Calculated properties

* PbGe₂Si₅ [I4̄2m]: DFT (PBEsol) (remark: doubtful: the gap is so narrow that the bands may be crossed or inverted) theoretical electronic band gap 0.1 eV
* BaSiP2O8 [C2/m], at 3 GPa: hybrid DFT (HSE06) theoretical electronic band gap 7.6 eV
* NiCu₂Y₆Mg₃ [Cmmm]: optB88-vdW theoretical electronic band gap 0.0 eV
* TaPtSi [P63mc]: DFT (r2SCAN) theoretical electronic band gap 0.0 eV
* TlRb₂NaI₆ [R3̄]: DD-PBE0 theoretical electronic band gap 1.7 eV
* Zn₃MgO₄ [P4̄m2], +3% biaxial strain in the (001) plane, other dimensions held: N12-SX theoretical electronic band gap 2.9 eV; vs experiment: Mg0.25Zn0.75O (alloy, wurtzite, P63mc): band gap 3.8 eV (film, 300 K, optical absorption)
* ScYO₄ [Cm], at 6 GPa: vdW-DF-C09 theoretical electronic band gap 3.5 eV
* HfSiC₂ [P3m1], +1% uniaxial strain along [0001]: PBEsol+SOC theoretical electronic band gap 1.1 eV
* BaSi₂ [P4₃32]: HISS theoretical electronic band gap 0.5 eV; vs experiment: BaSi2 (orthorhombic BaSi2 type, Pnma): band gap 1.3 eV (300 K, indirect)
* GaAlSb2 [R3m], at 2 GPa: optB88-vdW theoretical electronic band gap 0.4 eV
* Mg₂SiO₄ [P3̄m1], +0.5% biaxial strain in the (0001) plane: GW (G₀W₀@r2SCAN) theoretical electronic band gap 7.8 eV; vs experiment: unstrained Mg2SiO4 (forsterite, Pnma): band gap 8.4 eV (single crystal)
* Ag₃As [Pmmn]: HSE12 theoretical electronic band gap 0.0 eV